First-principles data

G₀W₀@r2SCAN gives parkerite (Bi2Ni3S2) an excited-electron lifetime at 2 eV from one-shot GW of 5.5 fs, a hot-electron inelastic mean free path at 2 eV calculated with G0W0 of 1.8 nm, a hot-electron inelastic mean free path at 5 eV calculated with G0W0 of 1.96 nm, an inelastic lifetime τ of 2 eV holes in the G0W0 approximation of 7.0 fs and a hot-hole inelastic mean free path λh at 2 eV from one-shot GW of 0.5 nm.

r2SCAN gives copper mercury aluminum sulfide (CuHg2AlS4) (space group I-4) a κL along the highest-κ direction at 300 K (r2SCAN, BTE) of 0.90 W m⁻¹ K⁻¹.

r2SCAN, with independent particles gives L21 InZrPd2 an imaginary part of the film's refractive index at 365 nm of 2.28 and an index of refraction of the film at 365 nm of 3.24.

r2SCAN predicts that stillwellite-type BaBAsO5 has an atomic volume of 13.8 A^3/atom. In the lab, BaBAsO5 (P31) shows a volume of 13.54 Å³/atom (diffraction).

r2SCAN gives the (001) surface plane of strontium palladium phosphide (SrPd3P2) (space group C2/m) an E_vac − EF of 2.11 eV.

r2SCAN predicts that ordered Sr0.2Ca0.8O (space group C2/m) has a κL along the highest-κ direction at 300 K (r2SCAN, BTE) of 9.58 W m⁻¹ K⁻¹.

PBEsol predicts that Sc4C2As (space group Cmcm) has a density ρ of 4.23 g/cc, an energy relative to competing phases of -11 meV per atom and a DOS(EF) of 0.39 per eV per atom.

r2SCAN+U gives Ni7O8 (space group Fm-3m) (temperature: 300) a four-phonon contribution to the total scattering rate of heat-carrying phonons at 300 K (BTE, r2SCAN+U) of 3.6 % and a phonon mean free path at 50% cumulative lattice thermal conductivity at 300 K (BTE, r2SCAN+U) of 103.7 nm.

phonons at Γ and the response to a field (r2SCAN+rVV10) gives Zn2SiSe4 (space group I-42m) a zero-frequency dielectric constant ε(0) given to AMSET of 8.9 and an effective POP energy of 28 meV.

Meep, on r2SCAN+rVV10 with the gap of HSE06 predicts that calcium copper nitride (CaCuN) (space group P42/mmc) has a wire-grid polarizer extinction ratio at 193 nm of 16.7 dB and a wire-grid transmittance T at λ = 193 nm of 26 %.

linear response in r2SCAN predicts that ordered Hf0.5Zr0.5Mo2 (space group F-43m) has a λe-ph of 0.28.

r2SCAN+rVV10 gives Mn8Ge (space group Fmmm) a compression modulus of 71 GPa.